Calculated properties

* Al₂B₂N₃Sb (#25): rev-vdW-DF2 ΔH_f -0.02 eV/atom
* Zn₅Mg₃O₈ (#6), +2.25% shear strain between [001] and [010]: rigid-ion Morse (force field) E_strain 0.691 meV per atom, σ_shear 0.840 GPa
* GeO₂ (#15), -0.8% biaxial strain in the (001) plane: GGA-PBE average volume per atom 16.3 Å³/atom [expt.: unstrained GeO2 (P42/mnm): volume 9.26 Å³/atom (diffraction)]
* SnMn₂S₄ (#65), -1.2% biaxial strain in the (001) plane: WC net magnetic moment μ 0.00 μB per atom